DFT results

1. antimony phosphide (SbP) [C2/m, monoclinic], at 0.5 GPa: r2SCAN mean atomic volume 27.3 Å³/atom
2. SrPdO3 [P63/mmc]: HSE06 mean atomic volume 13.5 Å³/atom
3. InSnO3 [P-31m]: SevenNet-0 (machine-learned potential) mean atomic volume 18.1 Å³/atom
4. TiCoSi (titanium cobalt silicide) [Pnma, orthorhombic], at 4 GPa: PBEsol mean atomic volume 12.4 Å³/atom
5. HfTi2SiC4 [P3m1, trigonal]: r2SCAN-L mean atomic volume 13.0 Å³/atom
6. Ru5Pt2Si2Ge2 [P3m1, trigonal], at 10 GPa: MACE-MPA-0 (machine-learned potential) mean atomic volume 14.1 Å³/atom
7. C6H10O3 [P32], at 2 GPa: r2SCAN+D3(BJ) mean atomic volume 7.5 Å³/atom; vs expt.: C6H10O3 (P32) at ambient pressure: volume = 8.81 Å³/atom (180 K, diffraction)
8. BaPb3 [R-3m], +1.6% biaxial strain in the (0001) plane: r2SCAN mean atomic volume 35.0 Å³/atom
9. Fe-Co-Ni compound FeCo2Ni9 [P4/mmm, tetragonal], at 4 GPa: r2SCAN mean atomic volume 10.5 Å³/atom
10. In5AlP4Sb2 [P3m1, trigonal]: HSE06 mean atomic volume 27.7 Å³/atom
11. hcp ruthenium: r2SCAN mean atomic volume 13.5 Å³/atom; vs expt.: volume = 13.57 Å³/atom (diffraction)
12. Ru2Ga2Ge [P-3m1]: MACE-MPA-0 (machine-learned potential) mean atomic volume 16.1 Å³/atom
13. ordered Hf0.5Zr0.5Ta2MoC3 [Pm, monoclinic], -0.75% biaxial strain in the (010) plane: MACE-MPA-0 (machine-learned potential) mean atomic volume 12.4 Å³/atom
14. ScZnGaO4 (scandium zinc gallium oxide) [R3m, rhombohedral], -1.2% biaxial strain in the (0001) plane: PBEsol mean atomic volume 11.1 Å³/atom
15. CsGaCl3 (cesium gallium chloride) [Pm-3m, cubic], started as P1: PBEsol mean atomic volume 26.4 Å³/atom
16. calcium cyanamide (CaCN2) [I-42d, tetragonal]: PET-OMAD-S (machine-learned potential) mean atomic volume 18.9 Å³/atom; vs expt.: CaCN2 (R-3m): volume = 14.54 Å³/atom (diffraction)
17. rutile tungsten dioxide, at 4.5 GPa: LDA mean atomic volume 10.7 Å³/atom; vs expt.: WO2 (P21/c) at ambient pressure: volume = 11.09 Å³/atom (diffraction)
18. LuAlH6 (lutetium aluminum hydride) [R-3m, rhombohedral], at 8 GPa: MACE-MPA-0+D3(BJ) (machine-learned potential) mean atomic volume 7.1 Å³/atom
19. C12H10Cl2CdN2O4 [P-1, triclinic]: HSE06+D3 mean atomic volume 11.1 Å³/atom
20. Sr3Mg2Ag2As4 (strontium magnesium silver arsenide) [P-3m1, trigonal]: TPSSh mean atomic volume 25.1 Å³/atom
21. Hf-Ir-Sn compound HfIrSn [P-62m, hexagonal]: PBEsol mean atomic volume 18.6 Å³/atom
22. Ba2ZnS3 [Pnma], -0.8% biaxial strain in the (001) plane: HSE06 mean atomic volume 26.6 Å³/atom; vs expt.: unstrained Ba2ZnS3 (Pnma): volume = 26.74 Å³/atom (diffraction)
23. ordered MnAl1.5Ga1.5 [C222, orthorhombic], -1.2% biaxial strain in the (001) plane: HSE06 (remark: doubtful) mean atomic volume 15.8 Å³/atom
24. ordered In0.5Ga0.5BSb2 [P1, triclinic]: MACE-MPA-0 (machine-learned potential) mean atomic volume 24.7 Å³/atom
25. Sc-Ni-Ga compound Sc2Ni9Ga [P4/mmm, tetragonal], -1.2% biaxial strain in the (001) plane: HSEsol (remark: doubtful: the cells may be in different spin or electronic states, so their differences needn't come from the stated change) mean atomic volume 11.6 Å³/atom
26. ordered Sr0.5Ca0.5O [R-3m, rhombohedral], -2% biaxial strain in the (0001) plane: PBEsol mean atomic volume 14.8 Å³/atom
27. VWMoMn [P42/mmc], +0.5% uniaxial strain along [001]: PBEsol mean atomic volume 13.6 Å³/atom
28. La3Ni2S6 (lanthanum nickel sulfide) [I4/mmm, tetragonal], -2.4% biaxial strain in the (001) plane: r2SCAN+rVV10+SOC mean atomic volume 21.0 Å³/atom
29. Au-Ag-Ga compound Au2Ag2Ga [P4/mbm, tetragonal], -2% uniaxial strain along [110]: MACE-MPA-0 (machine-learned potential) mean atomic volume 19.2 Å³/atom
30. Mg2PbCl6 (magnesium lead chloride) [P-31m, trigonal], +3% biaxial strain in the (0001) plane: HSE06 mean atomic volume 26.0 Å³/atom
31. RuSn2 [P4/mmm]: r2SCAN mean atomic volume 20.6 Å³/atom; vs expt.: RuSn2 (I4/mcm): volume = 19.37 Å³/atom (diffraction)
32. Nb-Co-Ni compound Nb3Co8Ni [P3m1, trigonal], at 12 GPa: PBEsol mean atomic volume 11.2 Å³/atom